Experiment gives SrO2 (I4/mmm) a highest zone-centre phonon of 865 cm⁻¹ (powder, Raman). With DFT (r2SCAN), we obtain for tetragonal SrO₂ (I4/mmm) (remark: without LO-TO splitting) a highest Γ-point phonon frequency of 928 1/cm.
Calculations on B20 PtGa (compare: structure) with PBE against the same structure yield a ΔE_PBE relative to the trial's reported lower-energy structure of 21 meV/atom.